Simulation summary

MACE-MPA-0 (machine-learned potential) predicts that BaLa2O3 (P-3m1) has a volume of 18.2 Å³ per atom.
PET-OMAD-S (machine-learned potential) predicts that SiC (silicon carbide) (Pnnm) has a volume of 10.8 Å³ per atom. In the lab, SiC (R3m) shows a volume of 10.33 Å³/atom (diffraction).
PBEsol predicts that HgSnSe (Cmme) (P = 4.5 GPa) has a volume of 23.5 Å³ per atom.
PET-OMat-S+D3(BJ) (machine-learned potential) predicts that AgHg2AlTe4 (I-42m) has a volume of 32.5 Å³ per atom.
PET-MAD-S 1.6 (machine-learned potential) predicts that rutile-type zirconium oxide (+2% biaxial strain parallel to (001)) has a volume of 13.2 Å³ per atom. In the lab, unstrained ZrO2 (P21/c) shows a volume of 11.73 Å³/atom (298 K, diffraction).
LDA gives Hg4SiGe3Te4 (P3m1) (-1.5% biaxial strain parallel to (0001)) a volume of 24.4 Å³ per atom.
PBEsol gives Nb3MoW2Ru3Ni3 (P-1) a volume of 14.1 Å³ per atom.
r²SCAN predicts that NbRuNiCu (Pmmm) has a volume of 13.2 Å³ per atom.
PBEsol predicts that Au2CdGeSeSTe2 (Cm) has a volume of 26.8 Å³ per atom.
r²SCAN+SOC gives HfMoTi2Si4 (Pm) a volume of 15.0 Å³ per atom.
PBEsol predicts that Cd3Se2Te (P3m1) (+3% biaxial strain parallel to (0001)) has a volume of 31.1 Å³ per atom.
PET-OMAD-S (machine-learned potential) predicts that marcasite-type ruthenium dinitride has a volume of 8.8 Å³ per atom.
vdW-DF3-opt2 gives SrMgPd2Ga (I-4m2) a volume of 20.7 Å³ per atom.
r²SCAN-L predicts that Ta3Pd2 (I4/mmm) (-2% biaxial strain in the (001) plane) has a volume of 16.7 Å³ per atom.
r²SCAN predicts that LuInGa (P-6m2) has a volume of 21.4 Å³ per atom.
PET-OMat-S (machine-learned potential) predicts that MnIrCoGe (F-43m) (P = 3 GPa) has a volume of 13.1 Å³ per atom.
PBEsol gives PdPtSn4 (P4/mmm) a volume of 22.4 Å³ per atom.
PBEsol gives Ag2HgGeS2TeSe (P1) a volume of 25.0 Å³ per atom.
PBEsol+D3 gives InAl2As2Bi (P3m1) a volume of 27.3 Å³ per atom.
PBEsol gives Ba3SrCa4Sn4 (Pm) a volume of 35.9 Å³ per atom.
HSE06 predicts that Ni6BSn2 (Fm-3m) has a volume of 11.9 Å³ per atom.
MACE-MPA-0 (machine-learned potential) gives PbO2 (lead(IV) oxide) (Pnnm) (P = 4.5 GPa) a volume of 14.2 Å³ per atom. Experiment gives PbO2 (P42/mnm) at ambient pressure a volume of 13.88 Å³/atom (diffraction).
r²SCAN predicts that Mg5TiGa2 (C222) has a volume of 19.3 Å³ per atom.
PET-OMat-S (machine-learned potential) predicts that Ag3SbO4 (P-43n) (+2% uniaxial strain along [110]) has a volume of 16.1 Å³ per atom.
r²SCAN predicts that CdZn3Te4 (Pmm2) has a volume of 30.1 Å³ per atom.
r²SCAN predicts that Lu2ScInGaN5 (Imm2) has a volume of 12.1 Å³ per atom.
HISS predicts that InGaSbAs (P4/nmm) has a volume of 23.6 Å³ per atom.
PBEsol+D3(BJ) gives AlSiCN (P3m1) (+1.5% biaxial strain parallel to (11-20)) a volume of 10.6 Å³ per atom.
HSE06 predicts that Zn3In2O6 (R3m) has a volume of 12.8 Å³ per atom.
r²SCAN predicts that Sr5OSe4 (I4/mmm) (P = 1 GPa) has a volume of 27.9 Å³ per atom.
PBEsol gives zincblende boron phosphide (F-43m) (under uniaxial strain of -3.6% in the [001] direction) a volume of 11.3 Å³ per atom. As measured, unstrained BP (F-43m) has a volume of 11.68 Å³/atom (diffraction).
r²SCAN gives HfTiAl2 (P4/mmm) a volume of 17.4 Å³ per atom.